formula, symmetry, functional, atomic volume [Å³ per atom], measured
trigonal CoGaCrS₄, No. 156, r2SCAN+rVV10, 18.6, -
GeICl, P3m1, r2SCAN+rVV10, 30.1, -
trigonal ScAl₂BO₂, No. 164, r²SCAN, 12.1, -
CrB-type strontium monosilicide, -, rev-vdW-DF2, 27.2, volume = 27.64 Å³/atom (diffraction)
erbium orthoaluminate perovskite, -, r²SCAN, 10.0, -
tetragonal ordered Ge₀.₅Si₀.₅S₂, No. 82, r²SCAN, 23.3, -
orthorhombic caesium tungstate, No. 62, r2SCAN+rVV10, 22.6, -
monoclinic Ti₂O₃(OH)₂·2H₂O, No. 12, r2SCAN+rVV10, 8.7, -